crystal; symmetry; experiment; functional; remark; formation enthalpy [eV/atom]
tetragonal ThSi2 (thorium disilicide); I4_1/amd, tetragonal; formation enthalpy -167 kJ/mol (give or take 0.021, by direct synthesis calorimetry); r²SCAN+SOC; -; -0.62
triclinic ScGa2Al2N5; P1, triclinic; -; PBE; -; -0.81
trigonal AlCu2InO4; P-3m1, trigonal; -; r²SCAN+D3(BJ); -; -1.70
monoclinic InCu7O4; P2/m, monoclinic; -; r²SCAN; doubtful: it includes the strain energy of another functional's geometry; -0.51
In3PAsSb; P3m1; -; MS2; doubtful: it includes the strain energy of another functional's geometry; -0.14
Ta3Ti3C4; P3m1; -; PBEsol; -; -0.58
tetragonal LaTiAl2O6; P4/nbm, tetragonal; -; r²SCAN; doubtful: it includes the strain energy of another functional's geometry; -3.18
orthorhombic Hf2NbVO8; Cmm2, orthorhombic; -; PBE; doubtful: it includes the strain energy of another functional's geometry; -3.02